Computed values

At the PBEsol level, Cr2RuPt (Pmmm) shows a DOS within ~0.4 eV of EF of 1.110 states/eV per atom.

At the MACE-MPA-0 (machine-learned potential) level, ordered Hg0.25Mg0.75S0.25Te0.75 (R3m) shows a Voigt–Reuss–Hill shear modulus of 13.96 GPa, a polycrystalline Young's modulus (Hill) of 37.24 GPa, a stiffness matrix element C11 of 60.38 GPa, a stiffness matrix element C12 of 29.77 GPa, a stiffness matrix element C13 of 22.89 GPa and a stiffness matrix element C33 of 64.32 GPa.

At the TM level, Mn2Lu2O3Se2 (I4/mmm) (constrained to the Lu2Fe2O3Se2 lattice) shows a DOS within ~0.2 eV of EF of 0.229 states/eV per atom, a DOS spin polarization near EF of -24.53 % and a max. atomic spin moment ms of 3.267 μB.

At the HSE06 level, orthorhombic BeSiN2 (Pna21) (+0.75% biaxial strain in the (001) plane) shows an average volume per atom of 8.4 A^3/atom. Measurements on unstrained BeSiN2 (Pna21) find a volume of 8.36 Å³/atom (diffraction).